Computed values

Formula  Space group  Case  Method  Remark  Result  measured
Ag2SO4  Ccce, No. 68  -  r²SCAN+D4  -  electron density-of-states effective mass 0.60 m_e; smallest vertical gap to the next band up among states near the conduction band edge 1.83 eV; minimum directional electron effective mass 0.47 m_e; electron effective mass in the heaviest direction 0.90 m_e; vertical energy gap from the conduction band edge to the next band up 2.18 eV; hole DOS mass 1.06 m_e  -
Li2AuIn  F-43m, No. 216  -  r²SCAN, from the optical spectrum  -  free-carrier plasma frequency ωp 7.57 eV  -
Cs2SrH4  I4/mmm  -  DD-RSH-CAM with spin-orbit coupling  -  calculated Eg 5.4 eV  -
Cu2CdSiS4  Pmn21, No. 31  -  r²SCAN+rVV10  -  theoretical density 4.35 g/cc; energy relative to the most stable decomposition products -16 meV per atom; atomisation energy per atom 3.98 eV per atom  density 4.27 g/cm³ (orthorhombic, X-ray density)
Ga3O3(PO4)  R3m, No. 160  -  r²SCAN, of the electrons alone, at long wavelengths  -  refr. index 1.792; n_max − n_min 0.014  -
SrMnInH6  F-43m, No. 216  -  r²SCAN  -  magnetic moment per atom 0.0 μ_B/atom  -
YbYSn4  Amm2  -  r²SCAN  -  magnetic moment per atom 0.0 μ_B/atom  -
RbHgScSe3  Cmcm  -  r²SCAN  -  theoretical density 5.53 g/cc; atomisation energy per atom 3.42 eV per atom  -
Ti2SeS2  P-1, No. 2  -  r²SCAN  -  formation energy from the elements -1.5 eV per atom  -
AgP8I  P21/m  -  r²SCAN  -  magnetic moment per atom 0.0 μ_B/atom  -
AgBiS2  R-3m, No. 166  -  r²SCAN  -  theoretical density 7.10 g/cc; energy relative to the most stable decomposition products 10 meV per atom  AgBiS2 (room-temperature phase, hexagonal, P-3m1): density 6.94 g/cm³ (298 K, X-ray)
LiAuBi  F-43m, No. 216  -  r²SCAN, for the best-conducting or the mean polarisation  -  lowest plasmon excitation energy (polarization-averaged or polarized along the best-conducting direction) 1.68 eV  -
Na2CaMgF6  P21/c, No. 14  -  r²SCAN  -  magnetic moment per atom 0.0 μ_B/atom  -
NaAu(IO3)4  C2  -  HSE  -  calculated Eg 3.8 eV  NaAu(IO3)4 (P1): band gap 2.6 eV
MgCN2  R-3m  -  r²SCAN+rVV10  -  theoretical density 2.48 g/cc; energy relative to the most stable decomposition products -324 meV per atom; atomisation energy per atom 5.57 eV per atom  -
lautite (CuAsS)  Pnma, No. 62  -  r²SCAN+D4  -  theoretical density 4.97 g/cc; energy relative to the most stable decomposition products -12 meV per atom  CuAsS (lautite, Pna21): density 4.9 g/cm³
CsGaTe2  C2/c, No. 15  -  HSE  -  calculated Eg 2.1 eV  -
KPt2S3  R-3m, No. 166  -  r²SCAN, of the electrons alone  -  refr. index 2.747; n_max − n_min 1.154  -
HfTiNi  Fmmm, No. 69  -  r²SCAN  the magnetic order is undecided  maximum magnetic moment on an individual atom 0.33 Bohr magnetons; saturation magnetisation μ_0M_s 0.07 T; abs(P(EF)) 15 %; energy by which FM order is favored over the best competing order 2 meV per magnetic atom  -
Sn3TaS2  R3m, No. 160  wavelength: 633, thickness: 10  r²SCAN, for the best-conducting or the mean polarisation  -  lowest plasmon excitation energy (polarization-averaged or polarized along the best-conducting direction) 18.31 eV  -
Li2MgIn  Fm-3m, No. 225  -  linear response in PBEsol  -  electron-phonon coupling parameter λel-ph 0.38  -
KPd2Cd2  I4/mmm  wavelength: 633, thickness: 10  r²SCAN, for the best-conducting or the mean polarisation  -  lowest plasmon excitation energy (polarization-averaged or polarized along the best-conducting direction) 6.35 eV  -
AuSbTe  Pc, No. 7  -  r²SCAN+D4  -  theoretical density 8.43 g/cc; energy relative to the most stable decomposition products 53 meV per atom  -
Cs2KSb  F-43m, No. 216  -  r²SCAN+rVV10  -  magnetic moment per atom 0.0 μ_B/atom  -